| formula | space group | system | theory | remark | result | measured |
|---|---|---|---|---|---|---|
| half-Heusler YNiBi | F-43m | - | MACE-MPA-0 (machine-learned potential) | - | compression modulus 98 GPa | - |
| trigonal SnGeSi₂O₈ | P3 | at 6 GPa | HSE06@PBE | - | calculated VBM–CBM gap 4.9 eV | - |
| rhombohedral GaIn₃PAs₃ | R3m | - | DFT-PBE | - | mean atomic volume 27 Å3/atom | - |
| hexagonal AlWHfC | P6̄m2 | - | PET-OMat-S (machine-learned potential) | without LO-TO splitting | top zone-centre optical mode 644 cm-1 | - |
| GeSiO4 | I-4m2 | - | DFT-PBEsol | - | calculated VBM–CBM gap 3.4 eV | - |
| wurtzite MgTe | P63mc | - | PET-OMat-S (machine-learned potential) | - | Hill-averaged shear modulus GH 11.84 GPa; Young's modulus E in the Hill approximation 31.75 GPa; elastic modulus C11 50.76 GPa; elastic modulus C12 28.34 GPa; elastic modulus C13 21.54 GPa; elastic modulus C33 55.07 GPa | - |
| beta-tin Si | I41/amd | - | DFT (LDA) | - | mean atomic volume 15 Å3/atom | Si (Fd-3m): volume 20.02 Å³/atom (diffraction) |
| antimony triiodide | - | sheet, -0.8% biaxial strain in its plane | PET-OMat-S (machine-learned potential) | without LO-TO splitting | top zone-centre optical mode 170 cm-1 | - |